DFT results

MACE-MPA-0 (machine-learned potential) gives Ge₇Si₆C₃ (R3m) an elastic constant C44 of 36.02 GPa, a Poisson's ratio (Hill average) of 0.311, a Vickers hardness (empirical estimate) of 5.860 GPa, a longitudinal speed of sound in a polycrystal of 5.846 km/s, a transverse speed of sound in a polycrystal of 3.062 km/s and an elastic Debye temperature of 390.0 K. SevenNet-0 (machine-learned potential) gives Sc₃PBi₂ (P3̄m1) an elastic constant C44 of 29.12 GPa, a Poisson's ratio (Hill average) of 0.366, a longitudinal speed of sound in a polycrystal of 3.859 km/s, a transverse speed of sound in a polycrystal of 1.773 km/s and an elastic Debye temperature of 205.5 K. DFT (LDA) gives SnSeHBr (R3m) an elastic constant C44 of -27.90 GPa. MACE-MPA-0 (machine-learned potential) gives Ta₄Ir₃ (P6/mmm) an elastic constant C44 of 38.17 GPa, a Poisson's ratio (Hill average) of 0.379, a longitudinal speed of sound in a polycrystal of 4.463 km/s, a transverse speed of sound in a polycrystal of 1.974 km/s and an elastic Debye temperature of 259.6 K. GAM gives LiNbRuGe (F4̄3m) an elastic constant C44 of 124.3 GPa, a Poisson's ratio (Hill average) of 0.267, a longitudinal speed of sound in a polycrystal of 5.918 km/s, a transverse speed of sound in a polycrystal of 3.335 km/s and an elastic Debye temperature of 457.5 K. SevenNet-l3i5 (machine-learned potential) gives Ca₂Pd₃Ga (R3̄m) an elastic constant C44 of 16.11 GPa, a Poisson's ratio (Hill average) of 0.363, a longitudinal speed of sound in a polycrystal of 4.193 km/s, a transverse speed of sound in a polycrystal of 1.946 km/s and an elastic Debye temperature of 242.8 K. SevenNet-0 (machine-learned potential) gives BaOsSbO₆ (P312) an elastic constant C44 of 29.57 GPa, a Poisson's ratio (Hill average) of 0.347, a longitudinal speed of sound in a polycrystal of 4.454 km/s, a transverse speed of sound in a polycrystal of 2.153 km/s and an elastic Debye temperature of 284.8 K. MACE-MPA-0 (machine-learned potential) gives Nb₂Ta₃Mo₄ (P3̄m1) an elastic constant C44 of 109.6 GPa, a Poisson's ratio (Hill average) of 0.363, a longitudinal speed of sound in a polycrystal of 5.448 km/s, a transverse speed of sound in a polycrystal of 2.525 km/s and an elastic Debye temperature of 329.5 K. DFT (LDA) predicts that AlYAg2 (Fm-3m) has an elastic constant C44 of 29.65 GPa, a Poisson's ratio (Hill average) of 0.401, a longitudinal speed of sound in a polycrystal of 4.397 km/s, a transverse speed of sound in a polycrystal of 1.789 km/s and an elastic Debye temperature of 228.3 K. SevenNet-l3i5 (machine-learned potential) gives MnGeN₂ (R3̄m) (remark: not the ground state) an elastic constant C44 of 68.77 GPa, a highest zone-centre vibration of the computed cell of 743.5 cm⁻¹, a Poisson's ratio (Hill average) of 0.295, a longitudinal speed of sound in a polycrystal of 5.589 km/s, a transverse speed of sound in a polycrystal of 3.012 km/s and an elastic Debye temperature of 447.3 K. SevenNet-l3i5 (machine-learned potential) gives Y₅O (R3̄m) an elastic constant C44 of 11.56 GPa, a Poisson's ratio (Hill average) of 0.357, a longitudinal speed of sound in a polycrystal of 3.726 km/s, a transverse speed of sound in a polycrystal of 1.755 km/s and an elastic Debye temperature of 195.7 K. DFT-r2SCAN gives Pt (Fm-3m) an elastic constant C44 of 70.57 GPa, a Poisson's ratio (Hill average) of 0.399, a longitudinal speed of sound in a polycrystal of 4.032 km/s, a transverse speed of sound in a polycrystal of 1.655 km/s and an elastic Debye temperature of 224.1 K. Experimentally, it has a C44 of 76.5 GPa (fcc), a Poisson's ratio of 0.39 (fcc, 293 K), a longitudinal speed of sound of 3.96 km/s (298 K), a transverse speed of sound of 1730 m/s (293 K) and a Debye temperature of 240 K (fcc).